Computed values

Task: estimate the r2SCAN meta-GGA result for ZrAl3C3 (space group P63/mmc).
Answer: average volume per atom 12 Å3/atom

Task: estimate the HSE06+D3 result for SF7B (space group Pnma).
Answer: average volume per atom 14 Å3/atom
Experiment gives it a volume of 13.77 Å³/atom (diffraction).

Task: estimate the r2SCAN meta-GGA result for HfScAs2 (space group P4/mmm).
Answer: average volume per atom 20 Å3/atom

Task: estimate the r2SCAN meta-GGA result for Ga2RuLi4 (space group R-3m).
Answer: average volume per atom 15 Å3/atom

Task: estimate the r2SCAN meta-GGA result for Pb13Ga2Y5 (space group Pmm2).
Answer: average volume per atom 28 Å3/atom

Q: What does r2SCAN meta-GGA give for Zr3C2Cl2 (space group P-3m1)?
A: The average volume per atom is 17 Å3/atom.

Task: estimate the PBE0 result for pyrochlore Y2Hf2O7 (space group Fd-3m).
Answer: average volume per atom 13 Å3/atom

Task: estimate the r2SCAN meta-GGA result for Rh3LiGe6 (space group P-3m1).
Answer: average volume per atom 16 Å3/atom

Task: estimate the DFT (PBEsol) result for SnTi2Hf3B8 (space group P3m1).
Answer: average volume per atom 11 Å3/atom

Q: What does HSE06 hybrid DFT give for Sb3O6B (space group P63/m)?
A: The average volume per atom is 21 Å3/atom.

Q: What does r2SCAN meta-GGA give for ReMo2WK2O12 (space group P4/mmm)?
A: The average volume per atom is 13 Å3/atom.

Q: What does r2SCAN meta-GGA give for CrO2 (space group Pbcn)?
A: The average volume per atom is 9 Å3/atom.
As measured, CrO2 (P42/mnm) has a volume of 9.50 Å³/atom (diffraction).

Task: estimate the r2SCAN meta-GGA result for GaDy3O6 (space group Cmc21).
Answer: average volume per atom 13 Å3/atom
Measurements on GaDy3O6 (Cmc21) find a volume of 13.43 Å³/atom (diffraction).

Q: What does r2SCAN meta-GGA give for WTa8 (space group I4/mmm)?
A: The average volume per atom is 18 Å3/atom.

Task: estimate the r2SCAN meta-GGA result for Zr4O5N2 (space group C2/c).
Answer: average volume per atom 12 Å3/atom

Task: estimate the r2SCAN+U result for perovskite VScO3.
Answer: average volume per atom 10 Å3/atom

Task: estimate the DFT (PBEsol) result for Re2W2CN (space group P-6m2).
Answer: average volume per atom 12 Å3/atom

Q: What does r2SCAN meta-GGA give for SiC (space group Pnnm)?
A: The average volume per atom is 10 Å3/atom.
Experimentally, SiC (R3m) has a volume of 10.35 Å³/atom (diffraction).

Q: What does r2SCAN+rVV10 give for K2N4O3 (space group Pca21)?
A: The average volume per atom is 15 Å3/atom.

Task: estimate the r2SCAN meta-GGA result for OsReB4 (space group Pmma).
Answer: average volume per atom 9 Å3/atom

Q: What does r2SCAN meta-GGA give for AlBe3Co4 (space group Im-3m)?
A: The average volume per atom is 9 Å3/atom.

Q: What does HSE06 hybrid DFT give for Tl2Si2O5 (space group Fm-3m)?
A: The average volume per atom is 21 Å3/atom.

Q: What does r2SCAN meta-GGA give for NbLaBa2O6 (space group P21/c)?
A: The average volume per atom is 16 Å3/atom.
Experiment gives NbLaBa2O6 (C2/m) a volume of 15.61 Å³/atom (300 K, diffraction).

Q: What does r2SCAN meta-GGA give for Zn2Pt4Ca2Sr3P6 (space group P-3m1)?
A: The average volume per atom is 21 Å3/atom.